The (110) surface of stishovite (SiO2) in P42/mnm (11.9 Å film) was studied in HSE06@PBE, where its E_vac − E_VBM equals 9.35 eV. Measurements on SiO2 (amorphous) find an ionisation energy of 9.4 eV.

A neutral Al-on-Zn antisite defect (Al_{Zn}) in ZnAl₂SiO₆ in P-3m1 (relative to the pure elements, supercell of 40 atoms) was studied in PET-OMat-S (machine-learned potential) (remark: doubtful: it includes the strain energy of another functional's geometry), where its defect formation enthalpy ΔHf equals -4.46 eV.

Within PBE0@PBE, a Cl atom occupying an O lattice site (Cl_{O}) (site 2 of 2) in ordered Sn₀.₅Si₀.₅O₂ in C222₁ (doped with 12.5% chlorine) is found to have a calculated gap between the highest occupied and lowest unoccupied levels of 2.098 eV, a net magnetic moment of the simulation cell (spin only) of 1 μB and a maximum atom-resolved spin moment of 0.250 μB.

the RuFe₂Ni(110) surface in P4/mmm (4.2 Å thin film) was studied in PBEsol, where its total magnetic moment per atom equals 1.92 μ_B/atom.

Within vdW-DF-cx, a neutral In-site vacancy (V_{In}) in InGa₂P₃ in P2₁ (calculated in a cell of 24 atoms) (remark: doubtful: the moment doesn't fit the electron count, so bands are partly filled on this k-mesh) is found to have a net magnetic moment of the simulation cell (spin only) of 0.619 μB and a maximum atom-resolved spin moment of 0.122 μB.

Within PBE, the ordered Cd₀.₅Zn₀.₅F₂(010) surface in Cmmm (14.0 Å thin film) is found to have a CBM depth below vacuum of 5.34 eV.

A neutral Ag-on-Al antisite defect (Ag_{Al}) (next to 3 Ag and 9 Al) in AgAl₆ in C2/m (calculated in a cell of 28 atoms) was studied in r2SCAN, where its electronic density of states near the Fermi level (within about 0.4 eV) equals 0.385 states/eV per atom.

An atomically thin sheet of WSSe in R3m (4 monolayers) was studied in PBE+D3(BJ) (remark: doubtful), where its work function Φ equals 3.27 eV.

A neutral native As interstitial (Asᵢ) in zinc-blende indium arsenide (supercell of 32 atoms, under arsenic-rich conditions) was studied in SevenNet-l3i5 (machine-learned potential), where its defect formation enthalpy ΔHf equals 1.90 eV.

Within WC, Na₂HgSI in P4/mmm is found to have a volume per atom of 29.8 Å³/atom.

the ZrTa₂C₃(10-10) surface in P-3m1 (8.3 Å thin film) was studied in PBEsol, where its E_surf equals 3.95 J/m2.

The (11-20) surface of MgBe2As2 in P-3m1 (3.8 Å film) was studied in PBEsol, where its CBM depth below vacuum equals 3.57 eV.

O substituting for N (site 3 of 8) in Ge2SiN4 in Pm (1 in 16) was studied in PBEsol, where its calculated largest energy gap near the Fermi level equals 2.100 eV and its calculated gap between the highest occupied and lowest unoccupied levels equals 0.000 eV.

InBP₂ in P3m1 was studied in PBE (remark: without LO-TO splitting), where its highest phonon wavenumber at q = 0 (without LO–TO splitting) equals 693 1/cm.

Within HSE06, an atomically thin sheet of ordered InTe₀.₅Se₀.₅ in R3m (3 monolayers) is found to have a calculated energy band gap of 1.08 eV.

The (11-20) surface of Mg2CdZnS4 in R-3m (3.7 Å film) was studied in PBEsol, where its CBM depth below vacuum equals 3.62 eV.

A Sn atom occupying a Bi lattice site (Sn_{Bi}) in CdGeBi₂ in P-4m2 (doped with 25% tin) was studied in LDA, where its electronic density of states near the Fermi level (within about 0.4 eV) equals 0.437 states/eV per atom.

chalcopyrite copper gallium diselenide was studied in PBE, where its unit-cell parameter a equals 5.688 angstrom, its c-axis length equals 11.29 angstrom, its density equals 5.296 g/cm3, its mean NN distance equals 2.446 angstrom and its min. internuclear distance equals 2.436 angstrom. Experimentally, it has a = 5.618, c = 11.01 Å (chalcopyrite, 298 K) and a density of 5.56 g/cm³ (chalcopyrite).

Within PBE+D3(BJ), InSbTe3 in R3m is found to have a volume per atom of 30.8 Å³/atom.

Within LDA, Mo₃CrN₄ in P-6m2 (remark: doubtful: it includes the strain energy of another functional's geometry) is found to have a ΔEf of -0.84 eV/atom.

Sc₂PBrCl₂ in P4/mmm was studied in PBE, where its elastic stiffness c44 equals 18.56 GPa, its maximum zone-centre vibrational frequency of the computational cell equals 251.4 1/cm and its enthalpy of mixing ΔH_mix from the P4/mmm end members Sc₂PBr₃ and Sc₂PCl₃ equals 21.91 meV per atom.

Ba₂CaZr₃O₉ in Amm2 was studied in PBEsol, where its electron effective mass m* equals 0.59 m_e.

Al substituting for Cd in CsCdBr3 in P63/mmc (1 in 6) was studied in PBEsol, where its calculated largest energy gap near the Fermi level equals 2.815 eV and its calculated gap between the highest occupied and lowest unoccupied levels equals 0.000 eV. Measurements on undoped CsCdBr3 (P63/mmc) find an optical gap of 4.1 eV (experimental value quoted from earlier work).

the YAlN₂(11-20) surface in R3m (6.8 Å thin film) was studied in r2SCAN, where its E_vac − E_VBM equals 3.62 eV.

A Sb atom occupying an In lattice site (Sb_{In}) in damiaoite (PtIn₂) (sublattice concentration 1/16) was studied in PBE, where its unit-cell parameter a equals 6.475 angstrom, its average distance from the impurity site to the 4 nearest atoms equals 2.773 angstrom and its change in average atomic volume equals 0.379 %.

Within r2SCAN+D3(BJ)+SOC, a Hf atom occupying a Ta lattice site (Hf_{Ta}) in TiNb₂TaC₄ in P2/m (sublattice concentration 1/4) is found to have an electronic density of states near the Fermi level (within about 0.4 eV) of 0.318 states/eV per atom.

Ba₂CaPbO in P4/mmm was studied in MACE-MPA-0 (machine-learned potential), where its Voigt–Reuss–Hill shear modulus equals 22.99 GPa, its modulus of elasticity (Hill average) equals 57.70 GPa and its maximum zone-centre vibrational frequency of the computational cell equals 171.9 1/cm.

The (001) surface of Ti3Sn in Cmcm (9.4 Å film) was studied in PBEsol, where its work function Φ equals 4.35 eV.

AuCuSn₂ in P-3m1 was studied in PBEsol, where its elastic stiffness c13 equals 63.66 GPa, its elastic stiffness c33 equals 175.5 GPa and its elastic stiffness c44 equals 43.57 GPa.

Within revPBE, TiGeN₂O in Cc (remark: doubtful: it includes the strain energy of another functional's geometry) is found to have a ΔEf of -1.06 eV/atom.

The (010) surface of GeSi4C in Cm (3.6 Å film) was studied in PBE, where its CBM depth below vacuum equals 4.25 eV.

the Sc₄AlGaN₆(010) surface in C2/m (4.6 Å thin film) was studied in vdW-DF-cx (remark: doubtful: it includes the strain energy of another functional's geometry), where its E_surf equals 3.40 J/m2.